Crystal & Symmetry & Case & experiment & Method & Result \\
\hline
Al$_{3}$Fe$_{2}$Li$_{5}$O$_{10}$ & C2/m & - & - & r2SCAN+U & formation energy from the elements -2.58 eV per atom \\
PdSe2 & C2/c & - & - & r2SCAN+rVV10 & formation energy from the elements -0.33 eV per atom \\
B$_{3}$BeCrTi & Pbam & - & - & r2SCAN & V/N 8.5 Å3/atom \\
AgBiTe2 & R-3m & - & - & HSE06 & magnetization M 0.00 μB per atom \\
PbFCl-type BrCaF & P4/nmm & - & - & r2SCAN+rVV10 & calculated difference between the minimum direct gap and the fundamental band gap of the freestanding monolayer 0.07 eV; single-layer E$_{vac}$ − E$_{VBM}$ (E$_{vac}$ − E$_{F}$ for a metal) 7.89 eV; vacuum level difference across the freestanding monolayer 0.00 eV; calculated bulk-to-monolayer band-gap widening 0.23 eV; areal magnetization of an isolated monolayer 0 μB per nm² \\
zinc-blende InSb & F-43m & - & bulk modulus 47.4 GPa (zincblende) & r2SCAN & bulk modulus 43 GPa \\
CuGaGeS$_{4}$ & P2 & - & - & r2SCANh & calculated bandgap energy 2.25 eV \\
CaN$_{2}$Ti & P4/nmm & - & - & r2SCAN & formation energy from the elements -1.64 eV per atom \\
Sn$_{3}$Ti$_{5}$ & P6$_{3}$/mcm & - & - & r2SCAN & density 6.51 g/cc; ΔE vs. competing phases -6 meV atom⁻¹; cohesive energy (E$_{coh}$) 4.54 eV per atom; density of states at the Fermi energy 0.67 per eV per atom \\
BeEuH$_{4}$ & Cmcm & - & - & PBE & magnetization M 1.16 μB per atom \\
Co3Be2Si & P-3m1 & - & - & PBEsol & calculated bandgap energy 0.00 eV \\
Ga$_{2}$S$_{3}$ & R3m & - & Ga2S3 (Cc): highest zone-centre phonon 411 cm⁻¹ (powder, infrared spectroscopy) & r2SCAN & position of the strongest infrared absorption line 251 cm-1; IR intensity of the strongest mode 808 km/mol per formula unit; volume-normalized sum of all IR mode intensities 16.65 km/mol per Å³; fraction of the total IR intensity in the strongest line 47 %; ω$_{max}$(Γ) without LO-TO splitting 429 cm-1 \\
N$_{3}$W$_{2}$ & R$\bar{3}$m & non-spin-polarized & - & r2SCAN & calculated bandgap energy 0.00 eV \\
HfTaGaC & R3m & - & - & r2SCAN & V/N 15.1 Å3/atom \\
Br$_{4}$Na$_{3}$Tl & Pm$\bar{3}$m & - & - & r2SCAN+rVV10 & V/N 29.5 Å3/atom \\
Hf2WRe3 & P63/mmc & - & - & PBE & bulk modulus 250 GPa \\
norsethite BaC$_{2}$MgO$_{6}$ & R$\bar{3}$m & - & BaC2MgO6 (norsethite): density 3.84 g/cm³ (calculated from X-ray cell) & r2SCAN+rVV10 & density 3.92 g/cc; ΔE vs. competing phases 2 meV atom⁻¹; cohesive energy (E$_{coh}$) 6.03 eV per atom \\
Al$_{2}$Ba$_{2}$Co$_{2}$F$_{3}$ & P4/nmm & - & - & r2SCAN & bulk modulus 63 GPa \\
LiNi$_{2}$Si$_{3}$ & P6/mmm & - & - & the learned potential PET-OMATPES, at its own relaxed structure and not DFT's & MLIP-relaxed volume 13.16 Å3/atom; MLFF formation energy at the MLFF-optimized geometry -0.282 eV per atom; MLIP E$_{hull}$ (MLIP-relaxed structure) 117 meV atom⁻¹ \\
La$_{2}$O$_{6}$W & I$\bar{4}$2m & - & La2O6W (phase not stated): formation enthalpy -2807 kJ/mol & HSE06 & formation energy from the elements -3.01 eV per atom \\
MnS$_{2}$Tl & C2/m & - & - & r2SCAN & maximum magnetic moment on an individual atom 3.28 Bohr magnetons; volume magnetization μ$_{0M}$ 0.00 T; magnetic energy difference ΔE = E$_{other}$ − E$_{FM}$ (lowest-energy other order) -210.8 meV per magnetic atom \\
MgPd$_{4}$Rh$_{5}$Ti$_{2}$ & Pmm2 & - & - & r2SCAN & magnetization M 0.00 μB per atom \\
C$_{3}$Sb$_{2}$Ta$_{4}$ & P$\bar{3}$m1 & non-spin-polarized & - & r2SCAN+rVV10 & density 11.87 g/cc; cohesive energy (E$_{coh}$) 7.39 eV per atom; density of states at the Fermi energy 0.404 per eV per atom \\
Cs$_{2}$IO$_{6}$Y & Fm$\bar{3}$m & - & - & PBE & magnetization M 0.00 μB per atom \\